Calculated properties

formula  space group  case  measured  theory  remark  result
TiTaN2  No. 166  -  -  GGA-PBE  -  Debye temperature (elastic) 601.8 K
RbKRhF6  No. 216  ε_[001] = -0.75%, uniaxial  -  SevenNet-l3i5 (machine-learned potential)  -  E(ε) − E(0) 0.054 meV atom⁻¹; σ (uniaxial, tension positive) -0.127 GPa
LuScNi12P7  No. 174  -  -  GGA-PBE  -  ΔE_f -0.77 eV/atom
Na2Te  No. 225  ε_[111] = +2.4%, uniaxial  -  GGA-PBE  -  static dielectric constant 8.2
W2SSe3  No. 12  +3% biaxial strain parallel to (100)  -  GLLB-SC  -  computed smallest valence-to-conduction band gap at the same k-point 1.457 eV
GeSe  -  atomically thin sheet, uniaxial strain of +3% parallel to the shortest primitive vector, no Poisson relaxation  -  DFT-LDA  -  CBM depth below vacuum 3.75 eV
Si2GeSn  No. 6  +4.5% biaxial strain in (010), no Poisson relaxation  -  GFN1-xTB (tight binding)  -  E(ε) − E(0) 31.37 meV atom⁻¹; direction-averaged in-plane stress σ_ip (positive for tension) 3.830 GPa
rhombohedral Ba2BiTaO6  -  -  -  PET-OMat-S (machine-learned potential)  -  volume per atom 16.2 Å³/atom
Y2CuMn3Ge4  No. 25  -  -  GGA-PBE  -  ΔE_f -0.47 eV/atom
Li6SbBi  No. 166  -  -  RPBE  -  directional harmonic mean hole mass ⟨1/m_h*⟩⁻¹ 0.221 m₀
Mn2CoNi  No. 10  -2.4% biaxial strain parallel to (001)  -  GGA-PBEsol  -  computed band gap 0.00 eV
Ni3SO6  No. 146  -  -  GGA-PBEsol  -  net spin moment 0.20 μ_B/atom
CsCl-type CsI  Pm-3m  -  highest zone-centre phonon = 63.71 cm⁻¹ (measured phonon dispersion)  LAK  without LO-TO splitting  maximum zone-center phonon frequency (no LO-TO splitting) 61 cm^-1
Zn2InAl3O8  Cm  +2% uniaxial strain along [100], other dimensions held  -  GGA-PBE  -  computed band gap 1.98 eV
VNbC2  No. 123  cell parameters taken from ZrNbC2  -  GGA-PBE  -  Debye temperature (elastic) 662.8 K
MgZnHF3  No. 63  -  -  HSE03  -  computed band gap 6.66 eV
InGa2AlO6  Cm  -  -  HSE06@PBE  -  computed smallest valence-to-conduction band gap at the same k-point 4.118 eV
Li2Mn3TaO8  No. 12  -  -  GGA-PBE  -  calculated density 5.208 g/cm³; mean nearest-neighbor separation 1.927 Å; a 10.09 Å; b-axis length 6.146 Å; unit-cell parameter c 6.162 Å; conventional unit cell angle β 125.5 deg
cubic BaZrO3  No. 221  -  density = 6.26 g/cm³ (cubic, theoretical (X-ray) density), a = 4.195 Å (cubic perovskite, powder, XRD Rietveld refinement)  GGA-PBEsol  -  calculated density 6.265 g/cm³; mean nearest-neighbor separation 2.266 Å; a 4.185 Å; avg. NN distance at the Ba site (12 neighbors) 2.959 Å
TaVO5  No. 12  -  -  HSEsol  -  computed band gap 2.82 eV
Cu2InAlO4  P-3m1  -1% biaxial strain in the (10-10) plane  -  GGA-PBEsol  without LO-TO splitting  maximum zone-center phonon frequency (no LO-TO splitting) 768 cm^-1
ScCu2GaO4  P-3m1  -  -  GGA-PBEsol  without LO-TO splitting  maximum zone-center phonon frequency (no LO-TO splitting) 744 cm^-1
AuI  No. 138  +4.5% biaxial strain in (001), no Poisson relaxation  -  PBE+D3(BJ)  without LO-TO splitting  maximum zone-center phonon frequency (no LO-TO splitting) 196 cm^-1
Ga2B2N3P  No. 8  -  -  HSE06@PBE  -  computed smallest valence-to-conduction band gap at the same k-point 2.010 eV
TiSn2SSe5  No. 156  ε_[11-20] = +3%, uniaxial  -  DFT-LDA  -  volume per atom 22.9 Å³/atom
InAl2P2As  No. 44  -  -  PET-OMAD-S (machine-learned potential)  -  Hill shear modulus 34.00 GPa; polycrystalline Young's modulus (Hill) 88.11 GPa
Sr3SnSe  No. 156  cell parameters taken from Sr3GeSe  -  GGA-PBEsol  -  computed smallest valence-to-conduction band gap at the same k-point 0.452 eV
Li2NbSe2  No. 115  +1.6% biaxial strain parallel to (001)  -  GGA-PBEsol  -  volume per atom 20.4 Å³/atom
Pb3S2Se  No. 139  +1% biaxial strain parallel to (001)  -  DFT-LDA  -  E(ε) − E(0) 2.469 meV atom⁻¹; direction-averaged in-plane stress σ_ip (positive for tension) 1.529 GPa
Mg2Pb3Se5  No. 139  ε_[100] = -0.8%, uniaxial  -  optB88-vdW  -  directional harmonic mean hole mass ⟨1/m_h*⟩⁻¹ 0.202 m₀
TaNbO5  P21/m  +2.25% shear strain between [001] and [010]  -  HSE06@PBE  -  computed smallest valence-to-conduction band gap at the same k-point 4.659 eV
SnAs2Te4  No. 119  -  -  DFT-LDA  doubtful: it includes the strain energy of another functional's geometry  ΔE_f 0.06 eV/atom